First-principles data

When Rb₃Ac₂NpSe₆ [C2/m, no. 12] is calculated with DFT-HSE06, the computed minimum vertical gap between the valence and conduction bands is 2.44 eV.
When C₁₅H₁₅N₅O₃Zn [P1̄, no. 2] is calculated with DFT-HSE06, the computed minimum vertical gap between the valence and conduction bands is 3.46 eV and the computed SOC-corrected band gap is 3.42 eV.
When LaV(PO₄)₂ [C2, no. 5] is calculated with DFT-HSE06, the computed minimum vertical gap between the valence and conduction bands is 3.45 eV.
We ran r²SCAN+rVV10 on C₂H₅N₄Cl [P2₁, no. 4] and found that its computed minimum vertical gap between the valence and conduction bands is 4.14 eV.
We ran DFT-HSE06 on CdZn4Te4S [Imm2] and found that its computed minimum vertical gap between the valence and conduction bands is 2.02 eV, its computed SOC-corrected band gap is 1.79 eV and its computed min. direct gap (incl. SOC) is 1.79 eV.
We ran DFT-HSE06 on Rb2UNp2S6 [C2/m] and found that its computed minimum vertical gap between the valence and conduction bands is 2.13 eV.
We ran DFT-HSE06 on Ru₂HfSi [Fm3̄m, no. 225] and found that its computed minimum vertical gap between the valence and conduction bands is 0.91 eV, its computed SOC-corrected band gap is 0.80 eV and its computed min. direct gap (incl. SOC) is 0.86 eV.
When ordered Hf₀.₅Ti₀.₅I₃ [C2/m, no. 12] is calculated with DFT-HSE06, the computed minimum vertical gap between the valence and conduction bands is 1.74 eV and the computed SOC-corrected band gap is 1.69 eV.
When K₂SbCl₅ [P2₁/c, no. 14] is calculated with DFT-HSE06, the computed minimum vertical gap between the valence and conduction bands is 4.24 eV, the computed SOC-corrected band gap is 4.14 eV and the computed min. direct gap (incl. SOC) is 4.16 eV.
When lanthanum aluminum oxide [P1̄, no. 2] is calculated with DFT-HSE06, the computed minimum vertical gap between the valence and conduction bands is 6.06 eV and the computed SOC-corrected band gap is 6.01 eV. In experiments on LaAlO3 (R-3c), the band gap is 5.6 eV (single crystal, optical measurement).
When GdSbTe3 [R3m] is calculated with r²SCAN+rVV10, the computed minimum vertical gap between the valence and conduction bands is 0.92 eV and the computed SOC-corrected band gap is 0.42 eV.
When silver tungsten oxide [Pnnm, no. 58] is calculated with DFT-HSE06, the computed minimum vertical gap between the valence and conduction bands is 2.92 eV, the computed SOC-corrected band gap is 2.85 eV and the computed min. direct gap (incl. SOC) is 2.86 eV. In experiments on Ag2WO4 (Fd-3m), the band gap is 3.21 eV (powder, diffuse reflectance).
We ran DFT-HSE06 on Mg₅NiO₆ [C2/m, no. 12] and found that its computed minimum vertical gap between the valence and conduction bands is 5.69 eV.
When CsHoSnCl₆ [P312, no. 149] is calculated with DFT-HSE06 (remark: 4f levels left out), the computed minimum vertical gap between the valence and conduction bands is 4.86 eV, the computed SOC-corrected band gap is 4.59 eV and the computed min. direct gap (incl. SOC) is 4.61 eV.
We ran DFT-r2SCAN on KTl₂LuF₆ [I4/m, no. 87] and found that its computed minimum vertical gap between the valence and conduction bands is 4.48 eV and its computed SOC-corrected band gap is 3.75 eV.
We ran DFT-HSE06 on Na₂Mg₂NiH₆ [Pnma, no. 62] and found that its computed minimum vertical gap between the valence and conduction bands is 2.60 eV and its computed SOC-corrected band gap is 2.60 eV.